Calculated properties

| Compound | Symmetry | System | Method | Calculated energy band gap [eV] | expt. |
|---|---|---|---|---|---|
| beta-Ba2O4Ti | - | - | rVV10 | 4.0 | - |
| AgInTe2 | I-42d | on the r2SCAN+rVV10 structure | r2SCANh | 1.1 | band gap = 0.96 eV (chalcopyrite) |
| Ba2O8V2Zn | P2_1/c, No. 14 | geometry: r2SCAN | r2SCAN0 | 6.2 | - |
| Cs2Hg3S4 | Ibam | on the r2SCAN+rVV10 structure | G0W0@r2SCAN, plus r2SCAN's shift by spin-orbit coupling | 3.3 | band gap = 2.81 eV (direct) |
| ClInS4Sb2 | C2/m, No. 12 | using the r2SCAN-rVV10 relaxed structure | QSGW | 2.7 | band gap = 1.8 eV (UV-vis diffuse reflectance) |
| NaCl-type CsF | - | - | HSE06+D3 | 7.4 | band gap = 10.0 eV |
| O18Se5Sr2V3 | Pnma, No. 62 | geometry: r2SCAN+U | HISS | 5.2 | - |
| FeLa4S10Sb2 | Pbcm, No. 57 | geometry: r2SCAN | HISS | 2.8 | FeLa4S10Sb2 (phase not stated): optical gap = 1.0 eV |